Computed values

PET-OMAD-S (machine-learned potential) predicts that RbLiCdS₂ (C2/m) has an average volume per atom of 25.2 Å³/atom. PBEsol predicts that Pt₃Au₂Cu₂ (P1̄) has an average volume per atom of 14.6 Å³/atom. r2SCAN predicts that Ti₂VPd (Ama2) has an average volume per atom of 15.1 Å³/atom. r2SCAN gives FrAg3S2 (P-3m1) an average volume per atom of 32.3 Å³/atom. Measurements on CuCr2Se4 (Fd-3m) find a volume of 19.72 Å³/atom (293 K, diffraction). PET-OMat-S (machine-learned potential) predicts that spinel CuCr₂Se₄ has an average volume per atom of 20.1 Å³/atom. r2SCAN gives Au₄Ag₃Sn₂ (C2/m) an average volume per atom of 18.8 Å³/atom. r2SCAN gives Mg2ZnS2Te (Cmc21) an average volume per atom of 24.6 Å³/atom. SevenNet-0 (machine-learned potential) predicts that Sr₆N₂OF₃ (C2/m) has an average volume per atom of 19.1 Å³/atom.